Simulation summary

Calculations on rhombohedral Ag2Ba3Ge2Te (No. 166) with r2SCAN yield a root-mean-square Fermi velocity of 3.66 10⁵ m/s and a ratio of the middle to the lowest plasma frequency of 7.8.
Calculations on tetragonal SrLi4N2 (No. 141) with r2SCAN+rVV10 yield a mean electron mass of 0.31 m_e.
Calculations on Rb3Au3Sb2 (R-3m) (temperature: 600, carriers: holes, doping: 19) with derived from strained cells' stresses (r2SCAN+rVV10) yield a speed of longitudinal sound of 2.2 km/s.
With r2SCAN+rVV10, we obtain for monoclinic Sc4CI5 (No. 12) a volume of 27.6 Å³/atom.
Calculations on tetragonal Ga3AsP2 (No. 119) with r2SCAN yield a calculated band gap of 1.74 eV.
Calculations on orthorhombic Be3K2SiAs4 (No. 21) with r2SCAN yield an energy of formation of -0.45 eV/atom.
Calculations on CuAsTe2 (Cm) with HSE06 yield a calculated band gap of 0.08 eV.
Calculations on tetragonal Cu2ScSi2 (No. 139) with r2SCAN+rVV10 yield an asymmetry η of the gradient at Sc of 0.00 and a quadrupole coupling of ⁴⁵Sc of 5.79 MHz.
With r2SCAN, we obtain for trigonal Pb2SrAs2 (No. 164) an energy of formation of -0.68 eV/atom.
With r2SCAN+rVV10, we obtain for K2PtCl6-type K2SiH6 a volume of 12.6 Å³/atom.
Calculations on orthorhombic BaTlI3 (No. 62) (temperature: 250) with Boltzmann equation in PET-MAD, on a structure that the potential relaxed and DFT didn't yield a share of the heat-carrying phonons' scattering that is by four-phonon collisions at 250 K by the Boltzmann equation in a learned potential of 10 % and a free path beyond which half of the heat is carried at 250 K by the Boltzmann equation in a learned potential of 5.1 nm.
With HSE06, we obtain for In2SiF6 (Fm-3m) an energy of formation of -2.65 eV/atom.
With r2SCAN+rVV10, we obtain for orthorhombic TaCsB2O6 (No. 31) a net moment of 0.00 μB/atom.
In the lab, WP (orthorhombic MnP-type (B31), Pnma) shows a resistivity of 40 μΩ cm (single crystal, 295 K, four-probe resistivity). Calculations on hexagonal WP (No. 187) with PBEsol yield a phonon-limited resistivity at 300 K of 9.7 μΩ cm.
With r2SCAN+rVV10, we obtain for monoclinic MoScO4 (No. 12) a volume of 13.3 Å³/atom.
Calculations on orthorhombic PbTlBr3 (No. 63) with HSE06 yield a calculated band gap of 3.12 eV.
Experiment gives Br (Cmce) a volume of 32.57 Å³/atom (123 K, diffraction). Calculations on orthorhombic Br (No. 63) with rev-vdW-DF2 yield a volume of 31.2 Å³/atom.
With r2SCAN, we obtain for tetragonal SnF3 (No. 139) a density of 4.95 g/cm³, an energy above competing phases of 122 meV/atom and a cohesive energy of 3.96 eV/atom.
With PBEsol, we obtain for hexagonal Hg2CaLi3 (No. 191) (wavelength: 555, thickness: 10) a contrast of the reflectance between polarisations at 555 nm of 10 points.
Calculations on orthorhombic ZrSF (No. 59) with r2SCAN+rVV10, for the best-conducting or the mean polarisation yield an energy of the lowest plasmon for the best-conducting or the mean polarisation of 3.00 eV.
With r2SCAN, we obtain for orthorhombic Rh8Eu3B6 (No. 69) a shear modulus of 96.5 GPa and a Young's modulus of 246 GPa.
With r2SCAN, we obtain for hexagonal Rb2GeF6 (No. 186) a density of 4.05 g/cm³, an energy above competing phases of -63 meV/atom and a cohesive energy of 4.19 eV/atom.
Calculations on TiS3 (P21/m) with r2SCAN+D4 yield a calculated Kane energy of the transition across the least direct gap of 0.00 eV.
With r2SCAN, static, by perturbation theory, we obtain for tetragonal BaLi2GeO4 (No. 121) a powder-averaged static d of 1.30 pm/V and a largest static d for like polarisations of 1.78 pm/V.